First-principles data

SnTiBa2O6 [Fm-3m, No. 225] by vdW-DF2 -> calculated band gap 1.84 eV
rutile MgF2 [P42/mnm] by HSE06@PBE -> calculated band gap 9.11 eV; vs experimental value: band gap = 12.4 eV (reflectance)
ordered InAlSe1.5Te1.5 [Pm, No. 6] by PBE+D4 -> calculated band gap 0.00 eV
SnGe4Se2Te3 [Cm] by DFT (PBEsol) (remark: doubtful: the gap is so narrow that the bands may be crossed or inverted) -> calculated band gap 0.09 eV
zincblende InP(110) surface [F-43m, No. 216], 4.2-Å-thick slab by HSE06@PBE -> calculated band gap 2.45 eV; vs experimental value: bulk InP (zincblende, F-43m): band gap = 1.42 eV (0 K)
Cr, (001) thin film, ca. 10 Å thick, outermost chromium exchanged for manganese by r2SCAN meta-GGA (remark: doubtful) -> calculated band gap 0.00 eV
hexagonal close-packed Pd(10-10) surface, 14.4-Å-thick slab by revPBE -> calculated band gap 0.00 eV; vs experimental value: bulk Pd (phase not stated): band gap = 0 eV (a metal, no gap)
wurtzite MgO(11-20) surface [P63mc, No. 186], 16.5-Å-thick slab by HSE06 hybrid DFT -> calculated band gap 4.72 eV; vs experimental value: bulk MgO (phase not stated): band gap = 7.8 eV (bulk value, approximate)
PbSn2SeTe2(11-20) surface [P3m1, No. 156], 4.4-Å-thick slab by DFT (PBE) -> calculated band gap 1.07 eV
ordered YSc0.5In0.5N2 [R-3m, No. 166] by DFT (PBEsol) -> calculated band gap 0.70 eV
Cs2ZrPAs [Immm], (010) surface, 10.7 Å film by DFT (PBE) -> calculated band gap 0.00 eV
wolframite-type ScNbO4 [P2/c], (001) surface, 5.1 Å film by HSE06 hybrid DFT -> calculated band gap 4.33 eV; vs experimental value: bulk ScNbO4 (monoclinic wolframite-type, P2/c): band gap = 4.8 eV (powder, UV-vis diffuse reflectance)
Al2GaAs3(100) surface [I-4m2, No. 119], 4.0-Å-thick slab by HSE06@PBE -> calculated band gap 2.46 eV
MgZnO2 [R3m] by HSE06 hybrid DFT -> calculated band gap 3.08 eV; vs experimental value: Mg0.5Zn0.5O (alloy): band gap = 4.5 eV (film, metastable solid solution)
ordered GaP0.5As0.5 [Cm, No. 8] by PBEsol0 -> calculated band gap 2.58 eV; vs experimental value: GaP0.5As0.5 (alloy, F-43m): band gap = 2.05 eV
MoC(110) surface [F-43m, No. 216], 11.5-Å-thick slab by DFT (PBEsol) -> calculated band gap 0.00 eV; vs experimental value: bulk MoC (phase not stated): band gap = 0 eV (a metal, no gap)